Within PET-OMat-S (machine-learned potential), Nb3CrAl2C2 (P3m1) is found to have a volume per atom of 14.0 Å^3/atom.
Within rMS-RPBEl, CuAu-type CuInS2 is found to have a volume per atom of 21.7 Å^3/atom. When CuInS2 (I-42d) is measured, the volume is 21.04 Å³/atom (diffraction).
Au3InSn3Bi (Pmmm) was studied in GGA-PBEsol, where its volume per atom equals 24.4 Å^3/atom.
CsCl-type LaSb (Pm-3m) was studied in HSEsol, where its volume per atom equals 30.0 Å^3/atom. In the lab, LaSb (Fm-3m) shows a volume of 34.17 Å³/atom (diffraction).
Ba2PdAg3Ga4 (P-4m2) was studied in r²SCAN+SOC, where its volume per atom equals 22.9 Å^3/atom.
Fe3NiSi4 (R3) (at 5 GPa) was studied in GAM, where its volume per atom equals 10.3 Å^3/atom.
Within GGA-PBEsol, Mn4Si7 (P-4c2) (-1.6% uniaxial strain along [001]) is found to have a volume per atom of 11.5 Å^3/atom. Measurements on unstrained Mn4Si7 (P-4c2) find a volume of 12.12 Å³/atom (diffraction).
HgZn3STe3 (R3m) (+1.5% biaxial strain in the (0001) plane) was studied in r²SCAN, where its volume per atom equals 28.4 Å^3/atom.